{"formula": "Ti₃VMn₄B₄", "sg": "Amm2, #38", "xc": "SevenNet-l3i5 (machine-learned potential)", "V/N [Å^3/atom]": 10.0}
{"formula": "tetradymite-type Sb₂SeTe₂", "sg": "R3̄m, #166", "case": "atomically thin sheet, 1L nanosheet", "xc": "PBE+D3(BJ)", "nearest-neighbor distance averaged over all atoms [Å]": 2.981, "out-of-plane distance between the outermost atoms [Å]": 7.082, "lattice parameter along the a axis [Å]": 4.166}
{"formula": "Cs₄IBr₃", "sg": "Pm3̄m, #221", "xc": "PBEsol", "ρ_calc [g/cc]": 3.780, "nearest-neighbor distance averaged over all atoms [Å]": 3.667, "lattice parameter along the a axis [Å]": 7.334, "average distance between I and its 6 nearest neighbours [Å]": 3.667, "average distance between Br and its 6 nearest neighbours [Å]": 3.667}
{"formula": "YRu₂Si₂", "sg": "I4/mmm, #139", "case": "Ca-for-Y substitution, 1-in-5 replacement", "xc": "r2SCAN", "substitutional energy [eV]": 1.09}
{"formula": "Zn3STe2", "sg": "P3m1", "xc": "MACE-MPA-0 (machine-learned potential)", "stiffness matrix element C44 [GPa]": 15.92}
{"formula": "Si₁₂C₁₀SnGe", "sg": "Amm2, #38", "xc": "MACE-MPA-0 (machine-learned potential)", "S-wave velocity of the polycrystalline material [km/s]": 5.102, "θD from the mean sound velocity [K]": 735.2}
{"formula": "TaNbN₂", "sg": "Pm, #6", "case": "neutral N vacancy (site 3 of 6), 24-site supercell", "xc": "PBE", "DOS near EF (about ±0.4 eV) [states/eV per atom]": 0.250}
{"formula": "WAlBi (100)", "sg": "I4mm, #107", "case": "film thickness 3.5 Å", "xc": "WC", "computed bandgap energy [eV]": 0.00}
{"formula": "SnGe₂SiO₈", "sg": "C2, #5", "xc": "PBEsol", "hole eff. mass (directional harmonic avg.) [mₑ]": 3.484}
{"formula": "silver cobalt oxide (AgCoO₂)", "sg": "R3̄m, #166", "case": "(112̄0) facet, film thickness 7.1 Å", "xc": "LDA", "remark": "doubtful: it includes the strain energy of another functional's geometry", "surface formation energy [J/m^2]": 1.82}
{"formula": "MnP-type rhodium germanide", "xc": "rev-vdW-DF2", "remark": "doubtful: it includes the strain energy of another functional's geometry", "formation energy from the elements [eV/atom]": -0.54, "experiment": "formation enthalpy -110 kJ/mol (by direct synthesis calorimetry)"}
{"formula": "D019 Ti3Sn", "sg": "P63/mmc", "case": "neutral Sn vacancy, 24-atom cell, Sn-rich", "xc": "PBEsol", "defect formation energy [eV]": 4.16}